Computed values

According to GGA-PBE, TaWO4 (space group Cmmm) (under biaxial strain of +2% in the (001) plane) has a distance from Ta to its farthest first-shell neighbor of 2.093 Å and a strain perpendicular to the (001) plane of -1.313 %. At the GGA-PBE level, GaAlNAs (space group P3m1) (under biaxial strain of -3% in the (0001) plane, other dimensions fixed) shows a density of states within about 0.2 eV of the Fermi energy of 0.146 states/eV per atom, an energy relative to the unstrained structure of 21.62 meV/atom and a half-trace of the in-plane stress tensor (compression negative) of -7.262 GPa. According to r²SCAN, CoRu3GeSi3 (space group Pm) (using the CoPt3GeSi3 cell parameters) has a density of states within about 0.2 eV of the Fermi energy of 0.834 states/eV per atom. At the optB86b-vdW level, La2Au4AgSn (space group R-3m) shows a density of states within about 0.2 eV of the Fermi energy of 0.398 states/eV per atom. According to GGA-PBE, PbY2ZrO6 (space group R32) (remark: doubtful: it includes the strain energy of another functional's geometry) has an enthalpy of formation of -2.82 eV/atom. According to SevenNet-0 (machine-learned potential), LiAgO (space group F-43m) has a V/N of 13.3 Å³/atom. At the GGA-PBE level, tetragonal dimanganese antimonide (+1.5% axial strain in the [001] direction) (remark: doubtful) shows an energy relative to the unstrained structure of 1.003 meV/atom. According to PET-OMat-S (machine-learned potential), brannerite cadmium metavanadate (under biaxial strain of +1% in the (010) plane) has a V/N of 12.6 Å³/atom. As measured, unstrained CdV2O6 (C2/m) has a volume of 12.01 Å³/atom (diffraction). At the PBE+D3(BJ) level, stannous oxide (space group Pmn2_1) (+1% uniaxial deformation along [001], cell otherwise fixed) shows a theoretical band gap of 1.28 eV. As measured, unstrained SnO (P4/nmm) has a band gap of 0.7 eV (indirect, approximate). According to MACE-MPA-0 (machine-learned potential), aluminum nitride (space group Fm-3m) has a V/N of 8.3 Å³/atom. Experiment gives AlN (P63mc) a volume of 10.43 Å³/atom (diffraction). At the rev-vdW-DF2 level, FeNbS4 (space group P-6m2) (+1.5% biaxial strain in the (0001) plane) shows an a-axis lattice constant of 3.294 Å, a unit cell dimension c of 11.48 Å, a mass density of 4.263 g/cm³, an average nearest-neighbor distance ⟨dNN⟩ of 2.386 Å, a shortest S–neighbor distance in the first coordination shell of 2.302 Å and a distance from S to its farthest first-shell neighbor of 2.470 Å. According to GFN1-xTB (tight binding), PbSi7C8 (space group P3m1) (+1.5% axial strain in the [0001] direction) has a V/N of 12.1 Å³/atom.